Computed values

| Compound | Symmetry | Theory | Mean atomic volume [A^3/atom] | experimental value |
|---|---|---|---|---|
| AgBiOTe | P4/nmm, tetragonal | HSE06 | 21.1 | - |
| alpha-ZrW$_{2}$O$_{8}$ | - | r²SCAN+rVV10 | 17.6 | volume 17.44 Å³/atom (diffraction) |